Task: estimate the DFT-r2SCAN result for the (11-20) surface of TiNiSi4 (R-3m) (5.5 Å film).
Answer: work function φ 4.73 eV

Q: What does DFT (LDA) give for a 2D slab of LiGaCl₄ (C2/m) (1 ML)?
A: The electron affinity χ is 4.86 eV.

Task: estimate the revTPSS result for the (010) In₃PSb₂ surface (Imm2) (20.1 Å thick film) (remark: doubtful: it includes the strain energy of another functional's geometry).
Answer: γ_surf 0.37 J/m²

Q: What does DFT-PBE give for the (0001) surface of Sn3Bi2 (P-3m1) (14.0 Å film)?
A: The work function φ is 3.93 eV.

Q: What does SevenNet-0 (machine-learned potential) give for a neutral H interstitial in W2MoSi6 (C222) (36-atom cell, from the pure elements)?
A: The defect formation energy is 1.00 eV.

Task: estimate the HSE06@PBE result for the (11-20) InAlSe₃ surface (R3c) (13.3 Å thick film).
Answer: calculated minimum direct band gap 1.651 eV

Q: What does DFT-PBEsol give for the neutral Mg_{Si} defect in chalcopyrite MgSiAs₂ (calculated in a cell of 32 atoms) (remark: doubtful: the moment doesn't fit the electron count, so bands are partly filled on this k-mesh)?
A: The calculated maximum bandgap in the neighbourhood of the Fermi energy is 1.036 eV and the calculated gap between the highest occupied and lowest unoccupied levels is 0.000 eV.
Experimentally, undoped MgSiAs2 (I-42d) has a band gap of 1.83 eV.

Task: estimate the DFT-PBEsol result for In₂Ga₂MgCdO₈ (Pm).
Answer: electron effective mass 0.20 m0

Q: What does DFT-PBEsol give for the neutral V_{Mg} defect (site 2 of 2) in Mg₂CdZnO₄ (P3m1) (calculated in a cell of 32 atoms)?
A: The net μ_spin per cell is 2 μ_B and the maximum local spin moment is 0.387 μ_B.

Q: What does DFT-PBE give for the neutral Hf_{Ta} defect in HfTaCN (R3m) (28-atom host supercell, chemical potentials taken from the elemental phases) (remark: doubtful: it includes the strain energy of another functional's geometry)?
A: The defect formation energy is -0.99 eV.

Q: What does DFT-PBEsol give for the (010) Pt₂GeSi surface (P2₁/m) (7.3 Å thick film)?
A: The average distance from each atom to its closest neighbor is 2.394 Å, the film thickness measured between the outermost atomic centers is 5.874 Å and the separation of the closest pair of atoms is 2.347 Å.

Q: What does PW91 give for the (0001) hexagonal TaSi₂ surface (10.9 Å thick film)?
A: The calculated bandgap is 0.00 eV.
Experimentally, bulk TaSi2 (P6422) has a band gap of 0 eV (a metal, no gap).

Task: estimate the DFT-PBE result for the (100) surface of GeTe (Pnma) (6.0 Å film).
Answer: average distance from each atom to its closest neighbor 2.732 Å, film thickness measured between the outermost atomic centers 3.065 Å and separation of the closest pair of atoms 2.732 Å

Task: estimate the RPBE result for Ag₄In₃Sn (Pmm2).
Answer: DOS near E_F (about ±0.4 eV) 0.339 states/eV per atom

Task: estimate the DFT-PBEsol result for the (001) ZnSn₂O₅ surface (Cmcm) (15.4 Å thick film).
Answer: VBM depth below vacuum 6.49 eV

Task: estimate the DFT-PBEsol result for Pt₅AgCu₃Al₃ (P2/m).
Answer: DOS near E_F (about ±0.4 eV) 0.221 states/eV per atom

Q: What does DFT-PBE give for the B_{Si} defect in Mg₂SnSiO₆ (R3) (1/4 substitution)?
A: The substitutional energy is 3.85 eV.

Task: estimate the rSCAN result for the (100) Ga₃AsSb₂ surface (I-4m2) (6.3 Å thick film) (remark: doubtful: it includes the strain energy of another functional's geometry).
Answer: γ_surf 0.61 J/m²

Q: What does DFT-PBEsol give for a neutral Mo-on-Ge antisite in WMoGeSi3 (Amm2) (36-atom cell)?
A: The average outward relaxation of the first-neighbor shell around the defect is 0.002 Å and the displacement d_max of the most displaced host atom is 0.025 Å.

Task: estimate the DFT-PBE result for the (010) B₂NAs surface (C2/m) (5.2 Å thick film).
Answer: VBM depth below vacuum 5.23 eV

Task: estimate the DFT-PBE result for MoNiSi (F-43m).
Answer: DOS near E_F (about ±0.2 eV) 0.897 states/eV per atom, ⟨v_F⟩ 2.009 10⁵ m/s, spin polarization ratio near the Fermi energy 24.91 % and maximum local spin moment 0.882 μ_B

Task: estimate the SevenNet-l3i5 (machine-learned potential) result for orthorhombic LaBO₃.
Answer: volume per atom 12.6 Å^3/atom
Experimentally, LaBO3 (Pnma) has a volume of 12.52 Å³/atom (diffraction).

Q: What does DFT-r2SCAN give for the (100) surface of Hf4PdCd (C2/m) (17.8 Å film)?
A: The work function φ is 3.99 eV.

Q: What does HSEsol give for a 2D slab of WS₂?
A: The electron affinity χ is 3.86 eV.

Q: What does MACE-MPA-0 (machine-learned potential) give for M'-LuTaO₄ (P2/c)?
A: The volume per atom is 12.6 Å^3/atom.
As measured, LuTaO4 (P2/c) has a volume of 11.92 Å³/atom (diffraction).

Q: What does PET-MAD-S 1.6 (machine-learned potential) give for a neutral Ag vacancy in Ti2AgIn (P4mm) (32-atom cell, from the pure elements)?
A: The defect formation energy is 1.01 eV.

Task: estimate the r²SCAN+rVV10 result for PbSiGe₂ (P-4m2).
Answer: DOS near E_F (about ±0.4 eV) 0.105 states/eV per atom

Q: What does DFT-PBEsol give for TiBiScRuO6 (R3) (remark: doubtful)?
A: The hole effective mass (harmonic mean over directions) is 4.828 m0.

Q: What does DFT-PBEsol give for K8LiAlP4 (C2/m) (remark: doubtful: it includes the strain energy of another functional's geometry)?
A: The formation energy per atom is -0.31 eV/atom.

Q: What does MACE-MPA-0 (machine-learned potential) give for RuNiAl₂ (P4/mmm)?
A: The single-crystal elastic constant C44 is 100.7 GPa.

Task: estimate the DFT (LDA) result for CdHgGa₂Al₂Te₈ (C2) (remark: doubtful).
Answer: electron effective mass 0.13 m0

Q: What does DFT (LDA) give for a sheet of NbBiCl (P3m1) (3 layers)?
A: The DOS near E_F (about ±0.2 eV) is 0.555 states/eV per atom.